DFT results

Task: estimate the DFT-PBEsol result for hexagonal LaNiGe [P6_3/mmc, hexagonal].
Answer: density of states within about 0.2 eV of the Fermi energy 1.022 states/eV per atom

Task: estimate the SOGGA result for tetragonal HfRu5Si4 [P4/mmm, tetragonal].
Answer: density of states within about 0.2 eV of the Fermi energy 0.257 states/eV per atom

Q: What does MS-B86bl give for trigonal Ru7Rh2Ni [P3m1, trigonal] (-4.5% biaxial strain in the (0001) plane)?
A: The density of states within about 0.2 eV of the Fermi energy is 0.930 states/eV per atom.

Task: estimate the DFT-r2SCAN result for B19 TiAu [Pmma].
Answer: density of states within about 0.2 eV of the Fermi energy 0.758 states/eV per atom, Fermi velocity averaged over the Fermi surface 3.623 10⁵ m/s, spin polarization near the Fermi level 5.52 % and highest spin moment of any atom 0.897 μ_B
Experiment gives it an ordered moment of 0.15 μB (orthorhombic Pmma, for Ti, neutron diffraction).